| formula | symmetry | system | functional | mean atomic volume [Å³/atom] | measured |
|---|---|---|---|---|---|
| In3AlSe6 | Cm | - | rVV10 | 27 | - |
| monoclinic Cu2CoCrO4 | C2/m | -1.2% biaxial strain in the (001) plane | PBEsol | 10 | - |
| ZrAg5 | P4/mmm | - | EAM (force field) | 18 | - |
| tetragonal Sr3Al | P4/mmm | - | r²SCAN | 43 | - |
| rhombohedral ScTiP2 | R-3m | - | r²SCAN | 17 | - |
| cubic tungsten dioxide | Fm-3m | -1% biaxial strain in the (001) plane | HSE06 | 10 | unstrained WO2 (P21/c): volume = 11.09 Å³/atom (diffraction) |
| orthorhombic TaPSe | Immm | - | optB86b-vdW | 17 | - |
| trigonal Hf3NbGa2N2 | P3m1 | - | r²SCAN+SOC | 15 | - |
| magnesium metasilicate post-perovskite | Cmcm | +2% uniaxial strain along [010] | r²SCAN+D4 | 8 | unstrained MgSiO3 (Pbca): volume = 10.41 Å³/atom (diffraction) |
| rhombohedral ScAlPAs | R3m | +1% biaxial strain in the (11-20) plane | PBEsol | 24 | - |
| hexagonal NbCuAg | P6_3/mmc | - | r²SCAN | 15 | - |
| AgAl4Si | P4/mmm | - | PET-OMat-S (machine-learned potential) | 18 | - |